crystal  symmetry  case  observed  theory  remark  result
trigonal LuF₃ (lutetium fluoride)  P3̄m1, trigonal  (101̄0) face, 13.4 Å film  -  LAK  -  electron affinity 2.1 eV
ScAg  -  (110) film, about 10 Å thick, with Mg for the outermost Sc  -  GGA-PBEsol  -  workfunction 3.9 eV
rhombohedral CdP₂SnS₆  R3̄, rhombohedral  sheet, 3 layers  -  PBE+D2  doubtful: it includes the strain energy of another functional's geometry  cleavage energy Ecl 0.2 J m⁻²
LiPt  P-6m2  -  a = 2.728, c = 4.226 Å (diffraction)  GGA-PBE  -  lattice parameter a 2.759 Å; c 4.267 Å